Calculated properties

formula & symmetry & case & functional & remark & result & measured \\
\hline
ordered Zr$_{0.8}$Ti$_{0.2}$N & I4/m, no. 87 & - & r2SCAN & - & modulus of rigidity (G) 158 GPa; Young's modulus 395 GPa & - \\
Ti8Mo2Rh & C2/m & - & r2SCAN & - & volume per atom 16 Å3/atom & - \\
IrSn$_{2}$(1 1 1) & Fm$\bar{3}$m, no. 225 & - & learned potential, on a structure that it relaxed and DFT didn't & - & ML-potential ΔE$_{ads}$(CO) on the ML-relaxed, not DFT-relaxed, structure -1.12 eV & - \\
Nb2Al3 & Fdd2 & (100) surface & r2SCAN & - & γ$_{surf}$ 1.8 J/m2 & - \\
IrLuNi & Imma, no. 74 & - & r2SCAN & - & volume per atom 16 Å3/atom & - \\
Sc2Fe3Al & P63/mmc & (10-10) surface & r2SCAN & - & γ$_{surf}$ 1.9 J/m2 & - \\
GaGeNaS$_{4}$ & I$\bar{4}$, no. 82 & - & r2SCAN+rVV10 & - & K$_{0}$ 29 GPa & - \\
Pd$_{20}$Sb$_{7}$(3$\bar{1}$$\bar{2}$1) & R$\bar{3}$, no. 148 & - & r2SCAN+rVV10 & - & γ$_{surf}$ 1.6 J/m2 & - \\
B$_{2}$CdO$_{6}$Ti & R$\bar{3}$, no. 148 & - & r2SCAN & - & K$_{0}$ 155 GPa & - \\
P$_{2}$SrZr & R$\bar{3}$m, no. 166 & - & r2SCAN & - & formation energy E$_{f}$ of the most favorable swap defect between two different elements 1.97 eV & - \\
LiO$_{8}$S$_{2}$Y & I$\bar{4}$, no. 82 & - & r2SCAN & - & magnetic moment 0.0 Bohr magnetons per atom & - \\
Hf$_{11}$N$_{12}$(2 $\bar{3}$ 0) & P$\bar{1}$, no. 2 & slab: large & RPBE & - & ΔE_O (RPBE) -1.15 eV & - \\
MoNi$_{9}$Zn$_{2}$ & P4/mmm, no. 123 & - & r2SCAN & the magnetic order is undecided & maximum local moment m$_{max}$ 0.51 μ_B; magnetization 0.00 T; Fermi-level spin polarization magnitude 0.00 %; energy gain of the FM state over the most stable alternative spin configuration -1 meV per magnetic atom & - \\
antiperovskite Fe$_{3}$NRh & - & - & r2SCAN & - & maximum local moment m$_{max}$ 2.74 μ_B; magnetization 1.98 T; Fermi-level spin polarization magnitude 78 %; energy gain of the FM state over the most stable alternative spin configuration 116 meV per magnetic atom & net moment = 1.66 μB/atom (from the saturation magnetisation) \\
C$_{2}$CoSc & P4/nmm, no. 129 & - & r2SCAN+rVV10 & - & modulus of rigidity (G) 117 GPa; Young's modulus 299 GPa & - \\
NTaZr & P3m1, no. 156 & - & r2SCAN & - & modulus of rigidity (G) 123 GPa; Young's modulus 314 GPa & - \\
Pd$_{9}$SbTl$_{2}$ & I4mm, no. 107 & - & r2SCAN & - & formation energy from the elements -0.3 eV/atom & - \\
Ag$_{13}$Au$_{3}$ & Amm2, no. 38 & - & r2SCAN & - & ρ 11.94 g/cc; ΔE vs. competing phases 6 meV per atom; cohesive energy 3.01 eV/atom; D(E$_{F}$) 0.24 per eV per atom & - \\
delta-GaSe & P63mc & Cd on Ga's site & the study of a defect (r2SCAN+rVV10, against HSE06's band edges) & - & energy of formation of the defect with the Fermi energy at the gap centre, in the growth limit that favours it 0.38 eV & - \\
icosahedral boron arsenide (AsB$_{6}$) & - & (0001) surface & band alignment in G0W0 (on r2SCAN's bands) & a learned potential puts a cut that couldn't be used 0.38 J/m² lower & quasiparticle ionisation energy (IE) from G_0W_0 7.35 eV; G0W0 electron affinity 3.78 eV & - \\
Mo$_{2}$N & I4$_{1}$/amd, no. 141 & - & r2SCAN+rVV10 & - & modulus of rigidity (G) 99 GPa; Young's modulus 270 GPa & Mo2N (fcc, Fm-3m): Young's modulus = 401 GPa (film, nanoindentation) \\
In$_{4}$Sb$_{3}$Se & I$\bar{4}$2m, no. 121 & - & r2SCAN+rVV10 & with most of the surface rearranged & elongation of the Wulff shape 1.12; flatness of the equilibrium crystal habit 1; dominant facet family's share of the equilibrium crystal shape (ECS) area 38 %; mean surface energy of the equilibrium morphology 0.39 J/m2; 5 nm particle formation energy -0.106 eV/atom; ECS sphericity 0.96 & - \\
CuNi$_{6}$Zr$_{2}$(1 1 0) & C2/m, no. 12 & ISPIN = 1 & r2SCAN & - & γ$_{surf}$ 2.3 J/m2 & - \\
N$_{3}$Sc$_{2}$Zr & Immm, no. 71 & temperature: 1600 & PET-MAD, by classical dynamics at 300 K & - & linear thermal expansivity at 300 K by molecular dynamics using a universal machine-learned force field 9.0 ppm/K & - \\
Cu$_{3}$La$_{4}$Pd & Pm, no. 6 & - & LDA & - & K$_{0}$ 64 GPa & - \\
CuAu-ordered InGaSb2 & P-4m2 & Mg on In's site & a hydrogen-like model (on r2SCAN+rVV10's band mass) & a hydrogen-like estimate & defect acceptor level above the valence band edge 0.02 eV; depth of the defect's deepest level from the nearer band edge 0.02 eV & - \\
C$_{16}$NiO$_{48}$Ti$_{7}$ & P$\bar{1}$, no. 2 & - & r2SCAN & - & maximum local moment m$_{max}$ 1.62 μ_B; magnetization 0.00 T & - \\
Ag$_{2}$HgSe$_{2}$SnTe$_{2}$ & C2, no. 5 & - & HSE06 & - & calculated smallest direct gap 0.45 eV; bandgap calculated with spin–orbit coupling (SOC) 0.28 eV & - \\
CrIn$_{24}$S$_{36}$Si$_{11}$ & P1, no. 1 & - & HSE06 & - & calculated smallest direct gap 1.30 eV & - \\
Th2BiP & R-3m & - & r2SCAN & - & ρ 9.94 g/cc; ΔE vs. competing phases -33 meV per atom; cohesive energy 5.66 eV/atom; D(E$_{F}$) 0.31 per eV per atom & - \\
CuIn2AsTe2 & I-4m2, no. 119 & - & HSE06 & - & valence-band N$_{v}$*K* at the HSE06 level 0.8; m$_{h}$* in the lightest direction (HSE06) 0.42 m0; HSE06 hole effective mass along the heaviest direction 0.46 m0; smallest HSE06-calculated vertical energy distance from the hole band to the next band near the VB edge 0.06 eV; assured hole Fermi surface complexity factor (HSE06) 0.8; assured DOS mass m$_{d}$* for holes from HSE06 0.36 m0 & - \\
Ir$_{5}$RhV$_{2}$(1 1 0) & P4/mmm, no. 123 & - & r2SCAN & - & γ$_{surf}$ 3.2 J/m2 & - \\